Calculated properties

HSE06 gives LiNbRuPb in F-43m an energy of formation of -0.25 eV/atom.
rVV10 gives ordered Zr0.5Ti0.5S0.5Se1.5 in Cm a volume of 23.7 Å³/atom.
HSE06 predicts that Cu2AlGaS4 in P2221 (2 + 2 superlattice) has a density of 3.896 g/cm³, a mean distance to the nearest neighbour of 2.284 Å, a lattice constant a of 5.348 Å, a lattice constant b of 10.49 Å, a lattice constant c of 5.351 Å and a mean distance from Ga to its 4 nearest neighbours of 2.288 Å.
When NbIrSi (Pnma) is measured, the volume is 14.76 Å³/atom (diffraction). r2SCAN predicts that NbIrSi in Pnma has a volume of 14.8 Å³/atom.
LDA predicts that PtNi4 in I4/m has a net moment of 0.58 μB/atom.
PET-OMat-S (machine-learned potential) predicts that La2Cu2Zn4SiGe in Pmm2 (1 + 1 superlattice) has an energy of formation of -0.44 eV/atom.
PET-OMat-S (machine-learned potential) gives ordered SrSe0.25S0.25Te0.5 in Pmm2 a bulk modulus of 37 GPa.
r2SCAN+SOC gives LiSmTe2 in R-3m a density of states within about 0.4 eV of the Fermi level of 0.966 states/eV per atom, a largest spin moment on one atom of 5.149 μB and a largest orbital moment on one atom, in size of 1.088 μB.
AM05 gives NaLaNiCuAs2 in P-6m2 (2 + 2 superlattice) a density of states within about 0.4 eV of the Fermi level of 0.525 states/eV per atom.
vdW-DF2 gives ordered Mg2.5Cd2.5Y in Pmma (2 + 2 superlattice) a density of states within about 0.4 eV of the Fermi level of 0.541 states/eV per atom.
MS1 predicts that RbAlP in C2/m has a mean electron mass of 0.49 m_e.
optPBE-vdW predicts that InCu in P63/mmc (remark: doubtful: it includes the strain energy of another functional's geometry) has an energy of formation of 0.06 eV/atom.
PET-OMat-S (machine-learned potential) predicts that CoNi3Se2S2 in Cmm2 (1 + 1 superlattice) has a shear modulus (Hill average) of 16.29 GPa, a Young's modulus (Hill average) of 42.96 GPa, a highest zone-centre vibration of the computed cell of 334.7 cm⁻¹, a Poisson's ratio (Hill average) of 0.319, a longitudinal speed of sound in a polycrystal of 3.397 km/s and a transverse speed of sound in a polycrystal of 1.753 km/s.
PBEsol predicts that TaZrInAl in P4mm has a volume of 18.7 Å³/atom.
HSE06+D3(BJ) gives a sheet of InSb2Se (remark: doubtful) a work function of 5.50 eV.
r2SCAN+D3(BJ) predicts that a sheet of Sb2SSe2 (two layers, parallel, Se over Se) has an electron affinity of 4.78 eV.